Computed values

* InGaSe3 (R3m): PBE+D3(BJ) hole effective mass (harmonic mean over directions) 0.687 m_0, G_Hill 17.61 GPa, Young's modulus E in the Hill approximation 45.39 GPa, C11 87.53 GPa, C12 30.72 GPa
* InGa2P2Bi (P3m1, #156): DFT-PBEsol lattice constant a 4.149 angstrom, c-axis lattice parameter 10.23 angstrom
* Ga2BaAs2 (010) surface (P21/c, #14), 19.7 Å thin film: DFT-PBEsol average nearest-neighbor distance ⟨dNN⟩ 2.615 angstrom, separation of the film's two opposite outermost atomic planes 17.84 angstrom, minimum nearest-neighbour distance 2.310 angstrom
* ilmenite-type LiNbO3 (R-3): DFT-PBE heat of formation -2.60 eV per atom [observed: LiNbO3 (rhombohedral, R3c): formation enthalpy = -1342 kJ/mol (powder, 298 K, oxide melt solution calorimetry with thermochemical cycle)]